Within the study of doping limits (r²SCAN+rVV10, against HSE06's band edges), kesterite AgCuZnSnSe4 is found to have a p-type doping limit above the VBM of 0.17 eV and an n-type doping limit below the conduction band minimum of 0.29 eV. Within hybrid DFT (HSE06), Y2Te5O13 (space group P-1) is found to have a valence-band Nv*K* at the HSE06 level of 1.6, a mh* in the lightest direction (HSE06) of 1.62 m_0, a HSE06 hole effective mass along the heaviest direction of 9.82 m_0, a minimum same-k energy spacing between the topmost valence band and the next near the valence band maximum in HSE06 of 0.08 eV, an assured HSE06 complexity factor for holes of 1.6 and an assured m*_DOS,h (HSE06) of 3.73 m_0. β-YAl3 (space group R-3m) was studied in DFT-PBEsol, where its bulk modulus K equals 78 GPa. ScZr2N3(10-12) (space group P-3m1) was studied in DFT (r2SCAN), where its E_vac − EF equals 2.02 eV. Mn3WO6 (space group R-3) was studied in r²SCAN+rVV10, where its formation energy equals -2.15 eV/atom. Within r²SCAN+rVV10, V2Ga5 (space group P4/mbm) is found to have a formation energy of -0.32 eV/atom. In the lab, it shows a formation enthalpy of -116 kJ/mol (powder, 298 K, direct synthesis calorimetry). Fe5Ir4 (space group I4/mmm) was studied in DFT (r2SCAN), where its shear modulus of elasticity equals 96 GPa and its E equals 252 GPa. Within the study of a defect (r²SCAN, against HSE06's band edges), an Ag interstitial (Ag(i)) in Fe3Al2Si3 (space group P-1) is found to have a defect formation enthalpy at mid-gap EF under the growth conditions most favourable to the defect of 4.05 eV and an interstitial E_f at EF = Eg/2 (elemental chemical potential) of 4.05 eV. Cs2V5O13 (space group I4mm) was studied in r²SCAN+U, where its theoretical lowest direct bandgap equals 1.49 eV. MgSnP2 (space group I-42d) was studied in hybrid DFT (HSE06), where its formation energy equals -0.39 eV/atom. Within DFT (r2SCAN), NaDyO2 (space group C2/c) is found to have a volumetric mass density of 6.66 g/cm3 and an E_compound − E_competing phases of -122 meV atom⁻¹. Zr4IrCu(3 3 2) (space group I422) was studied in DFT (r2SCAN), where its γ_surf equals 1.86 J/m^2. Within DFT (r2SCAN), BaBi2O6 (space group P-31m) is found to have a cell volume per atom of 17.5 Å³ per atom. A He interstitial (He(i)) in CdRh2O4 (space group Fd-3m) was studied in DFT (r2SCAN), where its binding energy for single-He insertion equals -1.06 eV and its partial atomic volume of a single added He atom equals 2.3 Å3. Within r²SCAN+rVV10, SrSc2O2 (space group I4/mmm) is found to have a magnetization M of 0.00 Bohr magnetons per atom. Within DFT (r2SCAN), Cu2InBSe4 (space group I-42m) is found to have a shear modulus of elasticity of 33 GPa and an E of 87 GPa. Within r²SCAN+rVV10, with faces that a learned potential relaxed and DFT didn't, Ba2LaBiO6 (space group C2/m) is found to have an E_f (5 nm NP, from slabs relaxed by MLIP, not DFT) of -2.527 eV/atom. The (001) surface of Sb3Te2Se2 (space group C2/m) was studied in r²SCAN+rVV10, where its E_vac − EF equals 4.12 eV. Li2Co3B2 (space group Pbam) was studied in DFT (r2SCAN), where its volumetric mass density equals 5.62 g/cm3, its E_compound − E_competing phases equals 33 meV atom⁻¹, its cohesive energy of the solid equals 4.38 eV/atom and its total DOS at the Fermi energy equals 0.27 per eV per atom. Within DFT (r2SCAN), AgAlCr4Te8 (space group F-43m) is found to have a volumetric mass density of 5.94 g/cm3, an E_compound − E_competing phases of -2 meV atom⁻¹ and a cohesive energy of the solid of 3.21 eV/atom. Within a search for surface states (r²SCAN), GaAl2Sb3 (space group Cc) (remark: may differ on a face or cut of like energy) is found to have a theoretical energy depth to which empty surface states extend into the bandgap of 0.41 eV, a theoretical intrusion of filled surface bands into the bulk gap of 0.00 eV and a theoretical combined extension of occupied and unoccupied surface states into the gap of 0.41 eV. Within DFT (r2SCAN), chalcopyrite MgGeAs2 is found to have a theoretical bandgap energy of 1.17 eV. Within DFT (r2SCAN), Ba4PbO6 (space group R-3c) is found to have a magnetization M of 0.00 Bohr magnetons per atom. Within DFT (r2SCAN), ordered NiIn0.2Al0.8 (space group P4/mmm) is found to have a bulk modulus K of 166 GPa.